We ran PET-OMAD-S (machine-learned potential) on LiSeSbS [Pm] and found that its bulk modulus B0 is 40 GPa.
When Pb5SSe2Te2 [R3m] is calculated with LDA, the theoretical bandgap energy is 0.25 eV.
When AuSbF6 [R-3] is calculated with PBEsol, the theoretical bandgap energy is 0.37 eV.
When ordered Hf1.5Ti0.5CN [Cmmm] is calculated with r2SCAN, the mean atomic volume is 11.6 A^3/atom.
We ran HSE06 on BaMgAg2V2O8 [P-3] (+0.75% uniaxial strain along [1-100]) and found that its average strain perpendicular to the loading direction is -0.262 %.
When Rb2SiCl6 [Fm-3m] is calculated with WC, the mean atomic volume is 26.2 A^3/atom.
We ran rSCAN on W2RuAg [Cmmm] (remark: doubtful) and found that its average electron speed at the Fermi level is 4.761 10⁵ m/s.
We ran PBEsol on Sc2TeS [P63/mmc] (-1.2% biaxial strain in the (0001) plane) and found that its ρph(300 K) in the ab plane is 19.98 uOhm cm, its phonon-limited electrical resistivity ρc at 300 K is 36.45 uOhm cm, its λ is 0.109 and its electronic mean free path ℓ at 300 K is 18.82 nm.
We ran HSE06 on MoTe2 [P-6m2] (+2% biaxial strain in the (0001) plane) and found that its theoretical minimum direct energy gap is 1.369 eV. In the lab, MoTe2 (P63/mmc) shows a smallest direct gap of 1.06 eV (roughly, as the A exciton's energy, at an unstated temperature, by spectroscopic ellipsometry, on exfoliated multilayer flakes).
When orthorhombic LaYO3 [Pnma] (+2.4% biaxial strain in the (001) plane, other dimensions held) is calculated with PBEsol, the low-frequency dielectric constant is 43.5. Experiment gives LaYO3 (Pnma) a static permittivity of 29 (film, La2O3 and Y2O3 combined 1:1).
When Hf4W [I4/m] is calculated with r2SCAN, the mean atomic volume is 20.9 A^3/atom.
When Be4Te3Se [Amm2] (+2% biaxial strain in the (010) plane) is calculated with PET-MAD-S 1.6+D3(BJ) (machine-learned potential), the wavenumber of the lowest-lying optical phonon at the Brillouin zone centre (negative if imaginary) is 23.90 cm^-1.
We ran rigid-ion Morse (force field) on GdCuO2 [P63/mmc] (-1% biaxial strain in the (0001) plane) (remark: doubtful: it relaxed to a cell whose proportions differ from the given one's by over 8%) and found that its elastic strain energy is 1.520 meV atom⁻¹ and its average of the two in-plane principal stresses (tension taken as positive) is -1.562 GPa.
We ran HSE06 on K2PtAs2 [Cmcm] and found that its theoretical bandgap energy is 1.15 eV.
When LaNaOS [P4/nmm] is calculated with PBEsol, the Debye temperature from elastic wave velocities is 327.6 K.
We ran PET-OMAD-S (machine-learned potential) on BaSr5Si2O10 [Fmm2] (-2.4% biaxial strain in the (001) plane) and found that its elastic strain energy is 8.600 meV atom⁻¹ and its average of the two in-plane principal stresses (tension taken as positive) is -4.096 GPa.